- PbSrZr2O6 (No. 8): GGA-PBE mean electron mass 0.65 electron masses
- Cd4SeS3 (No. 215): GGA-PBEsol volume 26 Å³ per atom
- Cs2AgGaCl6 (No. 123), at 4 GPa: PET-OMat-S (machine-learned potential) volume 26 Å³ per atom
- rhombohedral WS2, biaxially strained by -1.2% in the (0001) plane: vdW-DF-C09 volume 17 Å³ per atom [experiment: unstrained WS2 (R3m): volume 17.74 Å³/atom (diffraction)]
- K3NaCrCl6 (R-3m), at 2 GPa: DFT-LDA net moment 0.4 μB per atom
- Sn2S3Se (No. 156), biaxially strained by +1% in the (0001) plane: optB88-vdW calculated smallest direct gap 0.714 eV
- LuIn2GaO6 (P-6m2), on the lattice of ScIn2GaO6: GGA-PBE mean distance to the nearest neighbour 2.061 Å, mean distance from the Lu site to its 5 nearest neighbours 2.076 Å
- cubic SrTiO3 (Pm-3m): r²SCAN0 calculated band gap 4.4 eV [experiment: band gap 3.2 eV (298 K)]
- YNiPdAl3 (No. 194): PET-OMat-S (machine-learned potential) elastic constant C44 70.02 GPa, Poisson's ratio (Hill average) 0.260, longitudinal speed of sound in a polycrystal 5.955 km/s, transverse speed of sound in a polycrystal 3.390 km/s, elastic Debye temperature 437.4 K
- NbWS4 (No. 187), +4.5% biaxial (0001) strain at constant perpendicular cell length: GFN1-xTB (tight binding) (remark: without LO-TO splitting) top optical phonon 401 cm⁻¹
- rock-salt LiCl (Fm-3m), +1.6% uniaxial strain along [001]: GGA-PBE volume 17 Å³ per atom [experiment: unstrained LiCl (Fm-3m): volume 17.00 Å³/atom (diffraction)]
- zinc-blende TiSb: GGA-PBEsol volume 29 Å³ per atom [experiment: TiSb (P63/mmc): volume 22.91 Å³/atom (diffraction)]